Computed values

According to PBEsol, In2GaAl2N5 (#119) has a polycrystalline transverse sound velocity of 3.802 km/s and an elastic Debye temperature θ_D of 544.5 K.

According to PBEsol, Ga5P2As2Sb (I-4m2) has a polycrystalline transverse sound velocity of 2.935 km/s and an elastic Debye temperature θ_D of 342.6 K.

According to MS1, CsRbLi2Br4 (#38) has a formation energy of -1.83 eV per atom.

According to HSE06, Cd2SnSiAs4 (#121) has a volume per atom of 26.1 Å3/atom.

According to r2SCAN+SOC, ScInGeAl (#2) has an electronic density of states near the Fermi level (within about 0.4 eV) of 0.374 states/eV per atom.

According to r2SCAN, Ga3PAsSb (#8) has a formation energy of -0.34 eV per atom.

According to PET-MAD-S 1.6 (machine-learned potential), Zr2P2O (C2/m) (-3% biaxial strain in the (100) plane) (remark: without LO-TO splitting) has a maximum zone-center phonon frequency (no LO-TO splitting) of 587 cm⁻¹.

According to HSE06, YBiO3 (#161) has a formation energy of -2.44 eV per atom.

At the HSE06 level, hexagonal close-packed Ti (under uniaxial strain of +0.5% in the [11-20] direction) shows an electronic density of states near the Fermi level (within about 0.2 eV) of 0.566 states/eV per atom, an average v_F of 4.206 10⁵ m/s, an energy relative to the unstrained structure of 0.220 meV atom⁻¹ and a uniaxial normal stress (compression negative) of 0.718 GPa.

According to LDA, TiPd2 (#139) (+3% [100] uniaxial strain, lateral dimensions fixed) (remark: without LO-TO splitting) has a maximum zone-center phonon frequency (no LO-TO splitting) of 211 cm⁻¹.

According to PBEsol, HfZrV2Ge2 (#107) has an electronic density of states near the Fermi level (within about 0.2 eV) of 0.532 states/eV per atom.

At the PBEsol level, FeCuC5N6O (I4mm) (+2.4% biaxial strain in the (001) plane) shows a lowest optical phonon frequency at Γ (imaginary shown as negative) of 20.21 cm⁻¹.

According to LAK, PbB2SnO6 (#148) (under uniaxial strain of +2% in the [0001] direction) has an energy relative to the unstrained structure of 0.937 meV atom⁻¹ and a uniaxial normal stress (compression negative) of 1.532 GPa.

According to SCAN, Ge7C (#6) has an electronic density of states near the Fermi level (within about 0.2 eV) of 0.086 states/eV per atom.

According to HSE06, Sr2PbO4-type Cd2SnO4 ((100) plane strained biaxially by -1.2%) has a lattice parameter a of 5.623 Å, a lattice constant b of 9.853 Å, a c lattice constant of 3.156 Å, a ρ_calc of 7.741 g/cm^3, an average distance from each atom to its closest neighbor of 2.123 Å and a min. Cd–1NN distance of 2.274 Å. Experiment gives Cd2SnO4 (Pbam) a = 5.546, b = 9.888, c = 3.193 Å (diffraction, on the paper's own axes).

According to PBEsol, CsAlO2 (#141) has a theoretical E_gap of 4.43 eV.

According to MS1, Na2BiInTe4 (P2/m) has a volume per atom of 31.5 Å3/atom.

According to HISS, MoRh (#10) has a volume per atom of 14.1 Å3/atom.

According to AM05, TiAgB (#63) ((100) plane strained biaxially by +1.2%) has an electronic density of states near the Fermi level (within about 0.2 eV) of 0.444 states/eV per atom.

According to r2SCAN+SOC, Cd2SnGeBr8 (#2) (remark: doubtful: it includes the strain energy of another functional's geometry) has a formation energy of -0.97 eV per atom.

At the r2SCAN level, Ru2CuAl3 (P4/mmm) shows a lattice parameter a of 3.034 Å, a c lattice constant of 8.594 Å, a ρ_calc of 7.275 g/cm^3, an average distance from each atom to its closest neighbor of 2.546 Å and a mean Ru–neighbor distance (14 nearest neighbors) of 2.746 Å.

According to PET-OMAD-S (machine-learned potential), V8Pd (#139) (remark: without LO-TO splitting) has a maximum zone-center phonon frequency (no LO-TO splitting) of 299 cm⁻¹.

According to PBEsol, NbOsAs (#216) has a volume per atom of 17.6 Å3/atom.

At the PBEsol level, CdSc3Ag2 (P4/mmm) shows a formation energy of -0.31 eV per atom.